Calculated properties

* BiSbSe2Te (R3m): PBEsol+D3(BJ) (remark: doubtful: the gap is so narrow that the bands may be inverted) hole mass (harmonic mean over directions) 0.068 m_e
* ZrSi5N8 (Pm): AM05 hole mass (harmonic mean over directions) 1.136 m_e
* AlGaAg2O4 (C2/m), P = 15 GPa: PBEsol hole mass (harmonic mean over directions) 1.091 m_e
* 2H-tungsten diselenide (P63/mmc), sheared by +3% between the [1-100] and [0001] axes: r²SCAN hole mass (harmonic mean over directions) 0.773 m_e; vs experiment: WSe2 (monolayer, P63/mmc): hole mass 0.45 m_e (monolayer, temperature dependence of Shubnikov-de Haas oscillation amplitude)
* GaAlP2 (Pmc21), +2.25% shear strain between [010] and [001]: GLLB-SC hole mass (harmonic mean over directions) 0.388 m_e
* Sb4S3Se3 (Pmc21), +2.4% uniaxial strain along [001]: PBEsol+D3 hole mass (harmonic mean over directions) 0.582 m_e
* Zn4Cd3SnO8 (Cm): RPBE hole mass (harmonic mean over directions) 0.995 m_e
* SnRb4O4 (P-1), +1% [100] uniaxial strain: PBE (remark: doubtful) hole mass (harmonic mean over directions) 3.222 m_e